Compound, Symmetry, Theory, Theoretical electronic band gap [eV], lab value
Ba4Nb2O12W, No. 160, r²SCANh, 4.06, -
Pt2Mo-type MoNi2, -, DFT (r2SCAN), 0.00, -
CaZrGeO5, P-1, DD-r²SCANH with spin-orbit coupling, 7.06, -
B2CaO4-I, -, r²SCANh, 6.87, -
B6Co21In2, No. 225, DFT (r2SCAN), 0.00, -
cubic AsB, -, DD-r²SCANH with spin-orbit coupling, 1.81, band gap = 1.81 eV (cubic)
MgBeTe2, Pna21, an optimally tuned hybrid with spin-orbit coupling, 3.60, -
EuMoO4, I41/a, r²SCANh, 0.68, -
AcS3Si, No. 14, r²SCANh, 3.72, -
BO3Y, No. 63, an optimally tuned hybrid with spin-orbit coupling, 8.47, -
CaLaMgO6Ta, No. 7, hybrid DFT (HSE06), 5.88, -
Sb2Te3, No. 166, HSE06+D3, 0.20, band gap = 0.3 eV (300 K)
CrCsFO3, No. 9, DFT (r2SCAN), 3.18, -
zinc-blende BeTe, -, an optimally tuned hybrid with spin-orbit coupling, 2.78, "band gap = 2.8 eV (zinc blende, 300 K, indirect, optical reflection)"
Ba3O7V2, No. 139, hybrid DFT (HSE06), 2.19, -
GeLi2O3, No. 15, hybrid DFT (HSE06), 6.47, "GeLi2O3 (phase not stated): optical gap = 6.0 eV (approximate value, photoluminescence)"
SnO2, Fdd2, hybrid DFT (HSE06), 3.79, "SnO2 (phase not stated): band gap = 3.5 eV (approximate value, undoped n-type)"
O8PbSn3, No. 154, hybrid DFT (HSE06), 3.03, -
Cu2HgSnSe2S2, C2, hybrid DFT (HSE06), 0.51, -
Be2GaTi2, No. 127, DFT (r2SCAN), 0.00, -
Ca2CdP2, No. 36, hybrid DFT (HSE06), 2.02, "optical gap = 1.98 eV (at an unstated temperature, by optical measurements)"
Sr3Al2As4, C2/c, r²SCAN+rVV10, 1.48, -
ZrTaC2, I41/amd, DFT (r2SCAN), 0.00, -
Na2CdSnS4, I-4, DFT (r2SCAN), 2.45, -